First-principles data

Task: estimate the GW (G0W0 from HSE06) result for TaIrSi (space group F-43m) (-2.25% biaxial strain in the (001) plane).
Answer: calculated minimum vertical band gap 1.882 eV

Q: What does DFT-PBEsol give for MnAu2Ga (space group Fm-3m) (on the lattice of MnCu2Ga)?
A: The electronic DOS in a window of about ±0.2 eV centered on the Fermi energy is 0.352 states/eV per atom, the average band velocity magnitude at EF is 7.711 10⁵ m/s, the spin polarization near the Fermi level is -15.85 % and the maximum site-projected spin moment is 3.201 μ_B.

Task: estimate the AM05 result for In4NAs3 (space group P3m1) (at 1.5 GPa).
Answer: electronic DOS in a window of about ±0.2 eV centered on the Fermi energy 0.095 states/eV per atom

Task: estimate the AM05 result for AgPtCd6 (space group Amm2).
Answer: electronic DOS in a window of about ±0.2 eV centered on the Fermi energy 0.317 states/eV per atom

Q: What does DFT-PBEsol give for ordered Sn0.125Si0.875 (space group I-42m) (at 2 GPa)?
A: The calculated minimum vertical band gap is 0.464 eV.

Q: What does DFT-r2SCAN give for RuNb2 (space group Fmmm)?
A: The electronic DOS in a window of about ±0.4 eV centered on the Fermi energy is 0.852 states/eV per atom.

Task: estimate the WC result for AlCuNiTa (space group F-43m) (keeping the TaIrCuAl lattice).
Answer: net spin moment 0.00 Bohr magnetons per atom

Task: estimate the WC result for CoFe7 (space group Im-3m).
Answer: calculated band gap 0.00 eV

Q: What does DFT-PBEsol give for NbRuIr (space group P63/mmc)?
A: The mean atomic volume is 15.1 Å³/atom.

Task: estimate the r2SCAN-L result for A15 IrCr3.
Answer: formation energy per atom 0.02 eV atom⁻¹

Task: estimate the DFT-HSE06 result for CdMgSTe (space group R3m) (+2% biaxial strain in (0001), no Poisson relaxation).
Answer: calculated band gap 1.62 eV

Task: estimate the r2SCAN+D4 result for K2CdThTe3S (space group Pm).
Answer: electron band mass 0.61 m_e

Task: estimate the DFT-r2SCAN result for ZrBi2O5 (space group Cmc2_1).
Answer: mean atomic volume 16.7 Å³/atom

Task: estimate the optPBE-vdW result for Cu2CdGeTe2Se2 (space group C2).
Answer: formation energy per atom -0.24 eV atom⁻¹

Q: What does DFT-r2SCAN give for CdSrAg2Cl6 (space group R3)?
A: The lowest optical phonon frequency at Γ (imaginary shown as negative) is 43.34 cm-1.

Task: estimate the DFT-HSE06 result for CaBaGe2O6 (space group Fm-3m).
Answer: electron band mass 0.19 m_e

Q: What does r2SCAN+rVV10 give for Al5Cu4Ru (space group P4/mmm)?
A: The mean atomic volume is 12.9 Å³/atom.

Task: estimate the PET-OMat-S (machine-learned potential) result for CuCaAs (space group P6_3/mmc).
Answer: lowest optical phonon frequency at Γ (imaginary shown as negative) 78.70 cm-1

Task: estimate the DFT-PBEsol result for Lu2S2O6ClF (space group Pm).
Answer: mean atomic volume 17.6 Å³/atom

Task: estimate the SevenNet-l3i5 (machine-learned potential) result for delta-YH2 (space group Fm-3m).
Answer: mean atomic volume 11.8 Å³/atom
When YH2 (Fm-3m) is measured, the volume is 12.02 Å³/atom (diffraction).

Task: estimate the DFT-r2SCAN result for AlAgSiTe4 (space group I-4).
Answer: static dielectric constant 10.2

Q: What does DFT-PBEsol give for Lu2O2S (space group P63/mmc)?
A: The C13 is 81.39 GPa, the C33 is 237.2 GPa, the C44 is 77.89 GPa, the Poisson's ratio (Voigt–Reuss–Hill average) is 0.281, the longitudinal wave velocity of the polycrystalline aggregate is 5.034 km/s and the isotropic aggregate VS is 2.780 km/s.

Task: estimate the DFT-r2SCAN result for GaFe3Si2 (space group P6/mmm).
Answer: formation energy per atom -0.21 eV atom⁻¹

Task: estimate the rev-vdW-DF2 result for SiS2 (space group P42/nmc).
Answer: lowest optical phonon frequency at Γ (imaginary shown as negative) 47.24 cm-1, lattice thermal conductivity (κxx + κyy + κzz)/3 at 300 K 38.30 W/m-K, κL perpendicular to c at 300 K 56.79 W/m-K, phonon thermal conductivity along the c-axis at 300 K 1.332 W/m-K and mean phonon thermal conductivity κph at 300 K, excluding phonon-isotope scattering 39.61 W/m-K

Task: estimate the WC result for Au8Ni (space group I4/mmm).
Answer: mean atomic volume 16.7 Å³/atom

Q: What does DD-RSH-CAM give for PdNaO6Br (space group P312)?
A: The calculated minimum vertical band gap is 4.717 eV.

Task: estimate the DFT-PBEsol result for AgPdHf2 (space group Fm-3m).
Answer: mean atomic volume 18.3 Å³/atom

Q: What does DFT-r2SCAN give for Ag2ScMg (space group Fm-3m)?
A: The crystallographic density Dx is 6.263 g/cc, the mean nearest-neighbour distance is 2.906 Å, the unit-cell edge length a is 6.711 Å and the average distance from the Ag site to its 8 nearest neighbors is 2.906 Å.

Q: What does rMS-RPBEl give for Mg4STe3 (space group Cm) (+1% biaxial strain in the (001) plane)?
A: The calculated minimum vertical band gap is 2.420 eV.

Q: What does DFT (LDA) give for SrCaAuSb (space group I-4m2)?
A: The mean atomic volume is 26.4 Å³/atom.

Task: estimate the DFT-r2SCAN result for Sc2Zr2Cu (space group I4/mmm) (on the lattice of Sc2Zr2Ag).
Answer: c-axis resistivity scaling figure of merit (ρ0λ) 14.46 10⁻¹⁶ Ω m²

Task: estimate the DFT (LDA) result for LiNbO3-type magnesium metasilicate.
Answer: formation energy per atom -3.06 eV atom⁻¹
In the lab, MgSiO3 (orthoenstatite, Pbca) shows a formation enthalpy of -1546 kJ/mol (298 K).